According to PET-OMat-S (machine-learned potential), MnMgS2 [C2/m, #12] has a B0 of 73 GPa.
According to PBEsol, Co3Pt [Pm-3m] has a B0 of 236 GPa.
According to MACE-MPA-0 (machine-learned potential), ordered Cd0.5Zn0.5Se [P-4m2, #115] has a B0 of 47 GPa.
At the MACE-MPA-0 (machine-learned potential) level, Mo3HfN4 [C2/m, #12] shows a B0 of 331 GPa.
At the PBEsol level, pyrochlore cadmium pyroantimonate shows a B0 of 169 GPa.
At the PBEsol level, CsCl-type MgAu shows a B0 of 94 GPa.
At the PET-OMat-S (machine-learned potential) level, PtNiTe2 [P-3m1, #164] shows a B0 of 103 GPa.
At the r2SCAN level, ordered Hf0.5Zr0.5Se2 [I-4m2, #119] shows a B0 of 47 GPa.
According to PBEsol, barium hexaboride (BaB6) [Pm-3m, #221] has a B0 of 151 GPa.
At the PET-OMat-S (machine-learned potential) level, ordered Fe2In0.5Al0.5B2 [Cmmm, #65] (remark: not the ground state) shows a B0 of 182 GPa.
According to GFN1-xTB (tight binding), gamma-copper(I) iodide [F-43m, #216] has a B0 of 53 GPa. In the lab, CuI (F-43m) shows a bulk modulus of 36.6 GPa (powder, high-pressure neutron diffraction).
At the SevenNet-l3i5 (machine-learned potential) level, BiAgF4 [Cmmm, #65] shows a B0 of 31 GPa.
According to PBEsol, Re2Ta [I4/mmm, #139] has a B0 of 331 GPa.
At the optB88-vdW level, barium orthotitanate (Ba2TiO4) [I4/mmm, #139] shows a B0 of 106 GPa.
According to PBEsol, rock-salt NbC [Fm-3m] has a B0 of 322 GPa. As measured, it has a bulk modulus of 300 GPa (ultrasonic).
According to Stillinger-Weber (force field), Cd7SeSTe5 [Cm, #8] has a B0 of 46 GPa.
According to PBE, HfMoN2 [P-3m1] has a B0 of 285 GPa.
At the LDA level, rock salt titanium carbide shows a B0 of 284 GPa. In experiments on it, the bulk modulus is 242 GPa (rock-salt).
According to MACE-MPA-0 (machine-learned potential), Sc2GaAlSe6 [R3] has a B0 of 47 GPa.
According to SevenNet-l3i5 (machine-learned potential), ordered HgS0.5Se0.5 [P3m1, #156] has a B0 of 45 GPa.
At the MACE-MPA-0 (machine-learned potential) level, ordered LiFeP0.25As0.75 [Amm2, #38] shows a B0 of 69 GPa.
At the PET-OMat-S (machine-learned potential) level, Ni9Pt2Co [P4/mmm, #123] shows a B0 of 203 GPa.
At the PET-OMat-S (machine-learned potential) level, ordered PdSi0.25Ge0.75 [Pm, #6] shows a B0 of 127 GPa.
According to MACE-MPA-0 (machine-learned potential), Ba2AlTaO6 [Fm-3m] (started as Fm-3m) has a B0 of 160 GPa.
At the PBE+D3(BJ) level, 4H-tin disulfide shows a B0 of 35 GPa. As measured, SnS2 (berndtite, P-3m1) has a bulk modulus of 29 GPa (single crystal, linear P-V fit to 5 GPa, static compression).
At the PET-OMat-S (machine-learned potential) level, HfSi3C4 [P3m1, #156] shows a B0 of 179 GPa.
At the MACE-MPA-0+D3(BJ) (machine-learned potential) level, ScGaAlN3 [P3m1] shows a B0 of 237 GPa.
According to PET-OMat-S (machine-learned potential), PdZrTe2S2 [P2/m, #10] has a B0 of 34 GPa.
At the SevenNet-0 (machine-learned potential) level, ordered Sn0.125Si0.875C [Pm, #6] shows a B0 of 200 GPa.
At the PBE level, PtSn3S8 [R-3m, #166] shows a B0 of 40 GPa.
According to rigid-ion Morse (force field), titanium orthosilicate (TiSiO4) [F-43m, #216] has a B0 of 109 GPa.
According to PBEsol, galena (lead sulfide) has a B0 of 60 GPa. When PbS (Fm-3m) is measured, the bulk modulus is 59.3 GPa (galena).